DFT-r2SCAN predicts that α-Zr2N2S has a ρ of 5.52 g/cm³, an E_compound − E_competing phases of 11 meV per atom and a cohesive energy per atom of 6.74 eV atom⁻¹.
G0W0 from r2SCAN gives Zn2AlO2N (Cmc2_1) a calculated E_g (G0W0) of 3.75 eV.
DFT-r2SCAN predicts that H at an interstitial site in Ti3NbC (C2/m) has a binding energy of a single interstitial H atom of 0.92 eV, a change in cell volume induced by one extra hydrogen atom of 0.6 Å3 and a change in total magnetic moment of the cell on adding one H atom of 0.00 μB.
DFT-r2SCAN gives the (001) surface of Hf3SiO8 (I-42m) (remark: about 0.4 eV less on a face of like energy) an electron affinity (semilocal DFT) of 2.92 eV and an ionisation potential from a semi-local functional of 8.06 eV.
DFT-r2SCAN predicts that Sm2MgSe4 (Fd-3m) (remark: 4f moments left out) has a magnetic moment of 0.00 Bohr magnetons per atom.
the study of a defect (r2SCAN, against HSE06's band edges) predicts that interstitial Mn in alpha-PbO2-type SnO2 (Pbcn) has a ΔH_f of the defect at E_F = E_VBM + E_g/2 in its most favorable growth limit of -1.93 eV and an energy to form the interstitial from its elemental reservoir at a mid-gap Fermi level of -3.09 eV.
DFT-r2SCAN predicts that α-Ta5Si3 (I4/mcm) has a volume per atom of 15.8 Å^3/atom. Measurements on it find a volume of 15.44 Å³/atom (diffraction).
DFT-HSE06 predicts that Lu8Y7TiO18(O2)7 (P1) has a calculated bandgap energy of 3.03 eV.